Calculated properties

| crystal | symmetry | functional | remark | result | observed |
|---|---|---|---|---|---|
| KSrBiO₃ | No. 147 | r2SCAN | - | magnetic moment 0.00 μ_B/atom | - |
| Ca₂TlN | No. 166 | LDA | - | volumetric mass density 5.80 g/cc; total DOS at the Fermi energy 0.28 per eV per atom | - |
| WO₃ | No. 146 | r2SCAN | - | cell volume per atom 13.5 Å³ per atom | WO3 (P21/c): volume = 13.24 Å³/atom (diffraction) |
| CuSi₂P₃ | No. 9 | HSE06 | - | formation energy from the elements -0.27 eV per atom | - |
| TaNbSn | No. 62 | r2SCAN | - | magnetic moment 0.00 μ_B/atom | - |
| SrPd2Bi2 | P21/m | r2SCAN+rVV10, for the best-conducting or the mean polarisation | above a zero of ε1 at 2.58 eV that is too damped to count | lowest plasmon energy for the electric field along the most conductive direction or averaged over directions 10.92 eV | - |
| Be(OH)₂ | No. 164 | r2SCAN+rVV10 | - | volumetric mass density 2.38 g/cc; decomposition energy ΔE_d (compound minus competing phases) 252 meV atom⁻¹; atomization energy per atom 4.46 eV per atom | Be(OH)2 (P212121): cohesive energy = 517.98 kcal/mol (single crystal, atomization enthalpy at 298.15 K); Be(OH)2 (behoite (β), P212121): density = 1.924 g/cm³ (synthetic) |
| InBr₃ | No. 12 | vdW-DF-cx | - | cell volume per atom 31.4 Å³ per atom | volume = 30.33 Å³/atom (diffraction) |
| cubic Laves phase MgZn₂ | - | PBEsol | - | ρ(300 K) for 8 nm × 8 nm wire 26.9 uOhm cm | - |
| Mg₂PaN₃ | No. 12 | r2SCAN | - | cell volume per atom 12.6 Å³ per atom | - |
| CsGeI₂Br | No. 8 | r2SCAN+rVV10 | - | volumetric mass density 4.52 g/cc; decomposition energy ΔE_d (compound minus competing phases) 4 meV atom⁻¹; atomization energy per atom 2.88 eV per atom | - |
| antiperovskite Mg₃SbN | - | HSE06, on the structure from r2SCAN, of the electrons alone | - | refractive index n (HSE06) 3.192; HSE06 birefringence 0.000 | - |
| Li₂MgPb | No. 216 | PBEsol | - | magnetic moment 0.00 μ_B/atom | - |
| CsCuMgTe2 | I-4m2 | r2SCAN+rVV10 | - | formation energy from the elements -0.90 eV per atom | - |
| LiAgS | No. 63 | vdW-DF-cx | - | formation energy from the elements -0.62 eV per atom | - |
| K₂Al₂Sb₂O₇ | No. 164 | HSE06 | - | magnetic moment 0.00 μ_B/atom | - |